DFT results

As measured, LaB4 (P4/mbm) has a = 7.3, c = 4.17 Å (ThB4 type). LaB<sub>4</sub> in P4/mbm, No. 127 was studied in r2SCAN+rVV10, where its a-axis length equals 7.311 Å and its unit-cell parameter c equals 4.181 Å.
When ThOTe (P4/nmm) is measured, a = 4.11, c = 7.52 Å. ThOTe in P4/nmm, No. 129 was studied in BLYP (remark: it relaxed far from the starting structure), where its a-axis length equals 4.087 Å and its unit-cell parameter c equals 15.095 Å.
CaAlSiN3 in Cc was studied in optB86b-vdW, where its a-axis length equals 9.880 Å, its lattice parameter b equals 5.667 Å, its unit-cell parameter c equals 5.052 Å and its crystallographic angle β equals 90.15 degrees.
Mn2Mo3O8 in P63mc (on the r2SCAN+U structure) was studied in CAM-B3LYP, where its calculated E<sub>g</sub>^dir equals 5.77 eV.
In experiments on PbSe (Fm-3m), the C44 is 15.9 GPa (300 K). Within r2SCAN0, B1 PbSe is found to have an elastic stiffness constant C<sub>33</sub> of 134 GPa, an elastic stiffness constant C<sub>44</sub> of 19.7 GPa and an elastic stiffness constant C<sub>66</sub> of 19.7 GPa.
When Rb2O (Fm-3m) is measured, the volume is 25.52 Å³/atom (diffraction). Within vdW-DF3-opt2, antifluorite Rb<sub>2</sub>O is found to have a volume per atom of 25.3 Å³ per atom.
Within B3LYP, elpasolite InAgCs<sub>2</sub>Cl<sub>6</sub> is found to have an E<sub>f</sub> of -1.56 eV per atom.
Cu<sub>2</sub>La in P6/mmm, No. 191 was studied in r2SCAN+D3, where its E<sub>f</sub> equals -0.16 eV per atom.